Simulation summary

1. TlInThF<sub>6</sub> [#6]: HSE06 magnetization M 0.00 μB per atom
2. NaGd2CF3 [R3m]: PBE heat of formation -2.40 eV per atom
3. LiC<sub>2</sub>N<sub>3</sub> [#36]: HSE06 theoretical band-gap energy 6.16 eV
4. lutetium gold telluride (LuAuTe2) [C2/m]: r²SCAN+rVV10 volume per atom 34.8 A^3/atom
5. NaBC<sub>2</sub>O<sub>6</sub> [#20]: HSE06 theoretical smallest direct band-gap energy E<sub>g</sub>,dir 8.06 eV
6. BaAlSi [#187]: PBE volume per atom 27.8 A^3/atom
7. AgAlS<sub>2</sub> [#156]: HSE06 theoretical smallest direct band-gap energy E<sub>g</sub>,dir 2.99 eV [experimental value: AgAlS2 (I-42d): band gap = 3.19 eV (the energy of the direct band-edge exciton, at 300 K, by thermoreflectance spectroscopy, on a single crystal)]
8. LuZrRhZn [#129]: r²SCAN crystal density 9.42 g/cm³, energy relative to competing phases 69 meV per atom, cohesive energy 4.83 eV per atom, DOS at E<sub>F</sub> 0.48 per eV per atom
9. cesium scandium indium fluoride (Cs2ScInF6) [Fm-3m]: r²SCAN+rVV10 crystal density 4.54 g/cm³, energy relative to competing phases 56 meV per atom, cohesive energy 4.71 eV per atom
10. Gd<sub>2</sub>CuP<sub>2</sub> [#194]: r²SCAN heat of formation -1.40 eV per atom
11. MnFe<sub>2</sub>VO<sub>6</sub> [#146]: r²SCAN maximum local magnetic moment 3.70 μB, μ_0M_s 0.12 T, modulus of the electron spin polarization P(E<sub>F</sub>) 100 %, energy advantage of parallel spin alignment over the best alternative arrangement -201 meV per magnetic atom
12. CaPtF<sub>6</sub> [#148]: r²SCAN theoretical band-gap energy 3.25 eV
13. VI<sub>2</sub> [#62]: PBE+D3 magnetization M 0.00 μB per atom
14. chalcopyrite AuInTe<sub>2</sub>: HSE06+D3 heat of formation -0.21 eV per atom
15. laflammeite (Pd<sub>3</sub>Pb<sub>2</sub>S<sub>2</sub>): r²SCAN crystal density 8.94 g/cm³, energy relative to competing phases 13 meV per atom, cohesive energy 3.89 eV per atom, DOS at E<sub>F</sub> 0.28 per eV per atom [experimental value: Pd3Pb2S2 (laflammeite, monoclinic): density = 9.41 g/cm³ (natural mineral, calculated from X-ray cell)]
16. LuY<sub>2</sub>O<sub>4</sub>I [#63]: HSE06 heat of formation -3.36 eV per atom
17. B<sub>2</sub>H<sub>6</sub> [#14]: r²SCAN+D4 volume per atom 9.0 A^3/atom [experimental value: volume = 9.92 Å³/atom (diffraction)]
18. ZrSiTe [#129]: PBE shear modulus μ 28 GPa, Young's modulus 64 GPa
19. SrMnO<sub>2</sub> [#152]: r²SCAN+rVV10 magnetization M 0.00 μB per atom
20. RbICl<sub>2</sub> [#166]: HSE06 theoretical band-gap energy 3.19 eV
21. CrF<sub>2</sub> [#229]: r²SCAN+U maximum local magnetic moment 2.99 μB, μ_0M_s 0.00 T, energy advantage of parallel spin alignment over the best alternative arrangement -37 meV per magnetic atom [experimental value: CrF2 (distorted rutile, P21/c): ordered moment = 3.96 μB (for Cr)]
22. Mn<sub>2</sub>GeO<sub>4</sub> [#82]: r²SCAN+U crystal density 4.10 g/cm³ [experimental value: Mn2GeO4 (δ, Sr2PbO4 type, Pbam): density = 5.68 g/cm³ (X-ray density)]
23. HoPt [Pm-3m]: PBE (remark: 4f moments left out) magnetization M 0.00 μB per atom
24. CaLu<sub>2</sub>Ag<sub>2</sub>S<sub>5</sub> [#160]: r²SCAN compression modulus 66 GPa